DFT results

Q: What does GGA-PBEsol give for WInO₃ (Pm3̄m, cubic) (-0.75% [001] uniaxial strain)?
A: The density is 9.297 g/cm³, the mean distance to the nearest neighbour is 2.139 Å, the shortest distance from In to its first shell of neighbours is 2.793 Å, the longest distance from In to its first shell of neighbours is 2.806 Å and the mean transverse strain is 0.186 %.

Task: estimate the HSE06@PBE result for SnGeSi₄ (Imm2, orthorhombic) ((001)-plane biaxial strain: +0.5%).
Answer: calculated smallest direct gap 0.814 eV

Task: estimate the AM05 result for Ni₃CuFe₈ (P3̄m1, trigonal) (remark: doubtful: it includes the strain energy of another functional's geometry).
Answer: energy of formation 0.09 eV per atom

Task: estimate the revPBE result for a two-dimensional crystal of ordered Cd₀.₅Zn₀.₅Br₂ (in the CdZnCl₄ lattice).
Answer: calculated band gap 3.47 eV

Q: What does GGA-PBEsol give for Cr₂HfN₃ (I4/mmm, tetragonal)?
A: The density is 9.205 g/cm³, the mean distance to the nearest neighbour is 2.030 Å, the lattice constant a is 3.047 Å, the lattice constant c is 12.61 Å and the mean distance from the Cr site to its 6 nearest neighbours is 2.124 Å.

Q: What does rev-vdW-DF2 give for NiSBr (Pmmn, orthorhombic)?
A: The density is 4.738 g/cm³, the mean distance to the nearest neighbour is 2.294 Å, the lattice constant a is 3.369 Å, the lattice constant b is 4.726 Å, the lattice constant c is 7.513 Å and the mean distance from the Ni site to its 6 nearest neighbours is 2.343 Å.

Task: estimate the GGA-PBEsol result for ordered Ga₀.₅Al₀.₅P₀.₅Sb₀.₅ (R3m, rhombohedral).
Answer: lattice constant a 4.089 Å, lattice constant c 20.15 Å, density 4.259 g/cm³ and mean distance to the nearest neighbour 2.437 Å

Task: estimate the vdW-DF-cx result for CoPtSTe (R3m, rhombohedral).
Answer: density of states within about 0.2 eV of the Fermi level 0.867 states/eV per atom and mean Fermi velocity 3.484 10⁵ m/s

Task: estimate the PET-MAD-S 1.6 (machine-learned potential) result for InGa6AlN8 (P-42m).
Answer: volume 11.7 Å³ per atom

Task: estimate the GGA-PBEsol result for Pd₂Pt₂Fe₃Mn (Pmmm, orthorhombic).
Answer: density of states within about 0.2 eV of the Fermi level 1.086 states/eV per atom, spin polarisation near the Fermi level -45.38 % and largest spin moment on one atom 3.202 μB

Q: What does r²SCAN give for PbSi₃C₂Ge₂ (Cmm2, orthorhombic) (-3% [001] uniaxial strain)?
A: The density of states within about 0.2 eV of the Fermi level is 0.255 states/eV per atom, the energy relative to the unstrained cell is 5.969 meV/atom and the uniaxial stress, positive in tension is -3.810 GPa.

Task: estimate the GGA-PBE result for rutile TiO2 (P42/mnm) (-2.4% uniaxial strain along [001]) (remark: without LO-TO splitting).
Answer: top optical phonon 774 cm⁻¹
In the lab, unstrained TiO2 (rutile, P42/mnm) shows a highest zone-centre phonon of 826 cm⁻¹ (B2g, highest Raman-active mode).

Task: estimate the DFT-LDA result for Mg2SnS4 (Pnma) (+2.4% uniaxial strain along [010], other dimensions held).
Answer: mean electron mass 0.23 electron masses

Q: What does r²SCAN give for Co₂Mn₂N (Cmmm, orthorhombic)?
A: The density of states within about 0.2 eV of the Fermi level is 0.644 states/eV per atom, the spin polarisation near the Fermi level is -32.28 % and the largest spin moment on one atom is 2.960 μB.

Task: estimate the LAK result for ordered Sr₀.₅Ca₀.₅MnBi₂ (P4mm, tetragonal) (remark: not the ground state; doubtful).
Answer: density of states within about 0.2 eV of the Fermi level 0.484 states/eV per atom

Q: What does DFT-LDA give for Ru₂Ge₃ (P4̄c2, tetragonal)?
A: The mean electron mass is 2.05 electron masses.

Task: estimate the DFT-LDA result for Al2AsSb (R3m).
Answer: hole mass (harmonic mean over directions) 0.196 m_e, shear modulus (Hill average) 34.03 GPa, Young's modulus (Hill average) 86.59 GPa, elastic constant C11 114.0 GPa and elastic constant C12 39.70 GPa

Q: What does PET-OMat-S (machine-learned potential) give for ordered AgCl₀.₈Br₀.₂ (I4/mmm, tetragonal)?
A: The energy of formation is -0.54 eV per atom.

Task: estimate the GGA-PBE result for AlGaO₃ (Cm, monoclinic).
Answer: volume 10.3 Å³ per atom

Q: What does r²SCAN give for bcc iron?
A: The volume is 11.8 Å³ per atom.
Measurements on it find a volume of 11.73 Å³/atom (diffraction).

Q: What does AM05 give for AlBiO₃ (R3m, rhombohedral) (+1.5% [112̄0] uniaxial strain)?
A: The mean electron mass is 0.31 electron masses.

Q: What does GGA-PBE give for Sn₄Mn₆LuGe₂ (P6/mmm, hexagonal)?
A: The energy of formation is -0.21 eV per atom.

Task: estimate the rigid-ion Morse (force field) result for BaSrZr2O6 (P4/mmm) (+1.2% biaxial strain in the (001) plane).
Answer: energy relative to the unstrained cell 5.417 meV/atom and mean in-plane stress, positive in tension 4.800 GPa

Q: What does r²SCAN give for cubic strontium hafnate?
A: The volume is 13.8 Å³ per atom.